DFT results

[r2SCAN+U] NiMnTi2O6 (R3): B_0 = 182 GPa
[r²SCAN] AgPb2O4 (R-3m): B_0 = 87 GPa
[r²SCAN] YNiBi (P4/nmm): B_0 = 76 GPa
[r²SCAN] CeNiAl4 (Cmcm): B_0 = 88 GPa
[r2SCAN+U] CuAl2O4 (I-4): B_0 = 117 GPa
[GGA-PBEsol] K5Sr3Nb4Mo4O24 (C2): B_0 = 198 GPa
[r²SCAN] Al2S3 (Pnma): B_0 = 48 GPa
[r²SCAN] AgSbS2 (P21/c): B_0 = 27 GPa
[r²SCAN] SrFeC (P21/c): B_0 = 64 GPa
[r²SCAN] LiScCoSb (F-43m): B_0 = 111 GPa
[r²SCAN] Ca2SiO4 (I-42d): B_0 = 97 GPa; vs observed: Ca2SiO4 (P21/c): bulk modulus = 103 GPa (powder)
[r²SCAN] NbBO4 (I41/a): B_0 = 298 GPa
[r2SCAN+rVV10] Pb2PoS (R-3m): B_0 = 49 GPa
[r²SCAN] TiTcO4 (P-421m): B_0 = 241 GPa
[GGA-PBEsol] Ti3MnFe2N (Fd-3m): B_0 = 227 GPa
[r²SCAN] AuZn (P31m): B_0 = 134 GPa; vs observed: AuZn (Pm-3m): bulk modulus = 138.4 GPa (single crystal, from measured elastic constants)
[r²SCAN] Ca2(BO3)F (Pnma): B_0 = 83 GPa
[r²SCAN] TmFePd6 (P4/mmm): B_0 = 164 GPa
[r2SCAN+U] Mg9Mn6V5O20 (I-4m2): B_0 = 170 GPa
[r²SCAN] TaNi4CuZn3Ga (R3m): B_0 = 173 GPa
[r²SCAN] Mn3P2 (P-3m1): B_0 = 62 GPa
[r²SCAN] FeOs4Al3 (P4/mmm): B_0 = 261 GPa
[r2SCAN+U] Cu2WReO6 (R-3): B_0 = 233 GPa
[LDA] Li3FeN2 (Ibam): B_0 = 114 GPa